First-principles data

Formula	Space group	System	Method	Theoretical band gap [eV]	experiment
TlNbOBr4	C2	-	r2SCAN+rVV10	1.30	-
W3MoO12	I4mm, tetragonal	at 6 GPa	evGW@r2SCAN	1.48	-
C8H5NiS5	P2_1, monoclinic	at 1.5 GPa	HISS	1.43	-
Ga4TaNb3O16	C2, monoclinic	-	GW (G0W0 from r2SCAN)	4.94	-
HfZr5N6	P-62m, hexagonal	on the lattice of HfZr5O6	r2SCAN meta-GGA	0.00	-
Ca3Ga2O6	I4/mmm	+2% uniaxial strain along [100]	evGW0@r2SCAN	3.65	-
CdSn2HgSe4	P2/m, monoclinic	on the lattice of MgSn2HgSe4	r2SCAN meta-GGA	0.00	-
Rh2NiCuAl4	Amm2, orthorhombic	on the lattice of Co2NiCuAl4	HSE06 hybrid DFT	0.00	-
Ti2CoRuGe2	Pmc2_1, orthorhombic	-	HSE06 hybrid DFT	0.00	-
BeZnSi2As4	P1, triclinic	-	HSE06 hybrid DFT	1.72	-
coronene (C24H12)	-	-	HSE06+D3	3.18	C24H12 (P21/c): optical gap 2.8 eV (film, 100 nm, electron energy-loss spectroscopy)
alpha-caesium perrhenate	-	at 6 GPa	r2SCAN0	6.73	-
Be8HfSc3	Fmmm	-	HISS	0.00	-
MgSn2Se3	C2/c, monoclinic	-	CAM-B3LYP	2.77	-
SrMnNiSi2	C2	on the lattice of SrMnNiGe2	r2SCAN meta-GGA	0.00	-
Cd5Zn2Se7	R3m, rhombohedral	+0.5% biaxial strain in the (0001) plane	AM05	0.70	-
Li2MgSiS4	I-4, tetragonal	-2% biaxial strain in the (001) plane	HSE06 hybrid DFT	4.61	-
CO2 (carbon dioxide)	P4_2/mnm, tetragonal	started as P41212	GW (G0W0 from HSE06)	10.99	-
wolframite-type scandium orthotantalate	P2/c, monoclinic	+1.2% uniaxial strain along [010]	evGW0@r2SCAN	6.40	-
SnFe3	Pm-3m, cubic	-	r2SCAN meta-GGA	0.00	-
TlInF6	R-3	on the lattice of TlGaF6	RS-DDH	6.50	-
InCrBF6	P1, triclinic	spins parallel	revPBE0	4.54	-
Ir7Ni2	P-31m	-	HSE06 hybrid DFT	0.00	-
CSe2 (carbon diselenide)	P4_2/mnm, tetragonal	at 1.5 GPa	HSE06+D3	2.60	-
C5H5NO3	Pnma	at 1 GPa	HSE06+D3(BJ)	4.98	-
Pb3CdSe2Te2	R-3m, rhombohedral	-	r2SCAN meta-GGA	0.82	-
Ni5Cu2Sn	I4/mmm, tetragonal	-	HSE06 hybrid DFT	0.00	-
LaInOSe2	P4/nmm, tetragonal	-	HSE06 hybrid DFT	1.81	-
CsRbSnF6	P312, trigonal	-	TASK	8.30	-
FeWO4 (iron(II) tungstate)	P-1, triclinic	on the lattice of CuWO4	r2SCAN meta-GGA	0.23	-
Rh6PdCu	C2/m	-0.75% biaxial strain in the (001) plane	HSE06 hybrid DFT	0.00	-
TaV2Ni6Cd3	Cmmm, orthorhombic	-	AM05	0.00	-